{"compound": "HfTi2VO8", "space_group": "#6", "system": "+2.4% uniaxial strain along [100]", "method": "r2SCAN+D3(BJ)-ATM", "largest on-site spin moment [Bohr magnetons]": 0.786}
{"compound": "KLaRu2Se6", "space_group": "#123", "method": "PBE", "mean atomic volume [A^3/atom]": 24}
{"compound": "Fe3Pt2Pd3Cu4", "space_group": "#10", "method": "PET-OMat-S (machine-learned potential)", "remark": "not the ground state", "incompressibility [GPa]": 155}
{"compound": "WPt3Te8", "space_group": "Imm2", "method": "r2SCAN+rVV10", "electronic density of states near the Fermi level (within about 0.4 eV) [states/eV per atom]": 0.580}
{"compound": "HfZrO4", "space_group": "I41/a", "system": "-2.4% uniaxial strain along [001]", "method": "PBEsol", "remark": "doubtful", "directionally averaged hole effective mass (harmonic mean) [m0]": 1.797}
{"compound": "BaSnPb2O6", "space_group": "#123", "method": "PBEsol", "remark": "doubtful", "electronic density of states near the Fermi level (within about 0.2 eV) [states/eV per atom]": 0.119}
{"compound": "YInGa2O6", "space_group": "#146", "method": "MACE-MPA-0 (machine-learned potential)", "mean atomic volume [A^3/atom]": 12}
{"compound": "CdHg4Te5", "space_group": "#160", "method": "rVV10", "remark": "doubtful: it includes the strain energy of another functional's geometry", "enthalpy of formation [eV/atom]": -0.1}
{"compound": "ScZnGaO4", "space_group": "#160", "system": "on the lattice of ScZnInO4", "method": "AM05", "calculated smallest direct gap [eV]": 1.395}
{"compound": "Ga2NSb", "space_group": "#156", "method": "PBE", "remark": "doubtful", "average band velocity magnitude at EF [10⁵ m/s]": 4.703}
{"compound": "AuInCl4", "space_group": "#12", "method": "PET-OMAD-S+D3(BJ) (machine-learned potential)", "lowest optical phonon frequency at Γ (imaginary shown as negative) [cm^-1]": -113.4}
{"compound": "TiSi", "space_group": "#65", "system": "+1% biaxial strain in the (010) plane", "method": "PBEsol", "remark": "without LO-TO splitting", "ω_max(Γ) [cm^-1]": 355}
{"compound": "NbWAl6", "space_group": "#123", "method": "PBEsol", "elastic stiffness coefficient c33 [GPa]": 285.8, "elastic stiffness coefficient c44 [GPa]": 107.2, "Voigt-Reuss-Hill Poisson ratio ν_VRH": 0.236, "longitudinal wave velocity of the polycrystalline aggregate [km/s]": 6.660, "transverse wave speed cT in a polycrystalline solid [km/s]": 3.914, "elastic-constant Debye temperature TD [K]": 520.8}
{"compound": "NiAs-type MgTe", "lab value": "MgTe (F-43m): band gap 3.5 eV (quoted in the Experimental column of Table 1)", "method": "GW (G0W0 from LDA)", "calculated smallest direct gap [eV]": 2.547}
{"compound": "HfGeSi4N8", "space_group": "#6", "method": "r2SCAN", "directionally averaged hole effective mass (harmonic mean) [m0]": 1.201}
{"compound": "WMoS2Te2", "space_group": "#187", "system": "+1.5% shear strain between [11-20] and [0001]", "method": "r2SCAN+rVV10", "energy difference ΔE with respect to the unstrained lattice [meV/atom]": 0.256, "τ [GPa]": 0.256}
{"compound": "SiSn", "space_group": "#15", "system": "+1% biaxial strain in the (001) plane", "method": "MACE-MPA-0 (machine-learned potential)", "lowest optical phonon frequency at Γ (imaginary shown as negative) [cm^-1]": 60.72}
{"compound": "Hf2ZrSi3O12", "space_group": "P1", "method": "SevenNet-l3i5+D3(BJ) (machine-learned potential)", "lowest optical phonon frequency at Γ (imaginary shown as negative) [cm^-1]": 32.74}
{"compound": "NbAl2", "space_group": "#70", "method": "MACE-MPA-0 (machine-learned potential)", "mean atomic volume [A^3/atom]": 17}
{"compound": "InGa7Te8", "space_group": "#156", "method": "SevenNet-0+D3(BJ) (machine-learned potential)", "remark": "without LO-TO splitting", "ω_max(Γ) [cm^-1]": 256}
{"compound": "Li2PbNAs", "space_group": "#123", "method": "optB88-vdW", "electronic density of states near the Fermi level (within about 0.2 eV) [states/eV per atom]": 0.648, "Voigt–Reuss–Hill shear modulus [GPa]": 26.34, "Hill Young's modulus EH [GPa]": 68.61, "elastic stiffness coefficient c11 [GPa]": 106.8, "elastic stiffness coefficient c12 [GPa]": 45.22, "elastic stiffness coefficient c13 [GPa]": 25.04}
{"compound": "RhCuAl4", "space_group": "#65", "method": "r2SCAN", "electronic density of states near the Fermi level (within about 0.2 eV) [states/eV per atom]": 0.365}
{"compound": "cubic K3ScF6", "method": "PBEsol", "remark": "doubtful", "directionally averaged hole effective mass (harmonic mean) [m0]": 5.333}
{"compound": "La4MnFe3Si4", "space_group": "#115", "method": "PBEsol", "a [Å]": 4.061, "c [Å]": 14.03, "density ρ [g/cm^3]": 6.393, "mean NN distance [Å]": 2.546, "shortest Fe–X distance (X in the first shell) [Å]": 2.310, "longest Fe bond length in the first coordination shell [Å]": 2.332}
{"compound": "CoCdSb2S2", "space_group": "#6", "system": "-2% biaxial strain in the (001) plane", "method": "PET-OMat-S (machine-learned potential)", "energy difference ΔE with respect to the unstrained lattice [meV/atom]": 7.057, "average in-plane stress (tensile positive) [GPa]": -2.651}
{"compound": "Fe6GaBi", "space_group": "P-6m2", "system": "spins alternating (0001) planes", "method": "PBE", "electronic density of states near the Fermi level (within about 0.2 eV) [states/eV per atom]": 1.040, "spin polarization P close to the Fermi level [%]": 3.24, "largest on-site spin moment [Bohr magnetons]": 1.938}
{"compound": "full-Heusler CrCo2Al", "system": "+1.6% biaxial strain in the (001) plane", "lab value": "unstrained CrCo2Al (Fm-3m): saturation moment per atom 0.388 μB", "method": "PBEsol", "total magnetic moment per atom [μB per atom]": 0.8}
{"compound": "Mg3H4O5", "space_group": "P-3m1", "system": "+2% uniaxial strain along [1-100], other dimensions held", "method": "r2SCAN+D3(BJ)", "calculated energy band gap [eV]": 4.7}
{"compound": "CoPd", "space_group": "#166", "lab value": "CoPd (Fm-3m): saturation moment per atom 1.16 μB (extrapolated to 0 K and infinite field, magnetic induction)", "method": "PBEsol", "total magnetic moment per atom [μB per atom]": 1.1}
{"compound": "ScGaAl2N4", "space_group": "#111", "system": "-0.8% biaxial strain in the (001) plane", "method": "PET-MAD-S 1.6 (machine-learned potential)", "mean atomic volume [A^3/atom]": 12}
{"compound": "Ni2AgSn", "space_group": "#225", "method": "PBEsol", "mean atomic volume [A^3/atom]": 14}
{"compound": "Pd3PtGe2V2", "space_group": "#6", "method": "vdW-DF", "Fermi-level density of states [states/eV per atom]": 0.871, "spin polarization P close to the Fermi level [%]": 58.96, "largest on-site spin moment [Bohr magnetons]": 1.534}